SevenNet-0 (machine-learned potential) run on CoNiSi4 (P4/mmm), -1.5% biaxial strain in the (001) plane finished: volume per atom = 13.0 A^3/atom
PBEsol run on ordered Ge0.25Si0.75C (P3m1), -0.75% uniaxial deformation along [0001] finished: volume per atom = 10.6 A^3/atom
PBEsol+D3(BJ) run on B1 germanium carbide finished: volume per atom = 10.0 A^3/atom
PBEsol run on SnPbS2 (R-3m) finished: volume per atom = 24.6 A^3/atom
r2SCAN run on InScAl2Se6 (Cm) finished: volume per atom = 24.3 A^3/atom
RPBE+SOC run on Li2AgIn (F-43m) finished: volume per atom = 18.7 A^3/atom [observed: volume = 17.74 Å³/atom (diffraction)]
GFN1-xTB (tight binding) run on open-framework silicon (Si24) (Cmcm), under 4 GPa pressure finished: volume per atom = 22.6 A^3/atom [observed: Si (Fd-3m) at ambient pressure: volume = 20.02 Å³/atom (300 K, diffraction)]
MACE-MPA-0 (machine-learned potential) run on Nb2BO (R-3m) finished: volume per atom = 11.8 A^3/atom